AgAuRb2S2 [C2/m] was studied in DFT (r2SCAN) (remark: doubtful), where its hole conductivity effective mass (directional harmonic mean) equals 0.497 mₑ.
SrNaSb [F-43m] was studied in DFT-PBEsol (remark: without LO-TO splitting), where its highest-frequency Γ mode without LO–TO splitting equals 141 cm^-1.
Within MACE-MPA-0 (machine-learned potential), Nb5TaS6 [P-31m] (+2% equibiaxial strain in (0001)) is found to have a lowest zone-center optical phonon frequency (negative if imaginary) of -73.47 cm^-1.
Measurements on GaInO3 (P63/mmc) at ambient pressure find a volume of 11.42 Å³/atom (diffraction). Within hybrid DFT (HSE06), GaInO3 II (P = 3 GPa) is found to have a volume of 11.3 Å³/atom.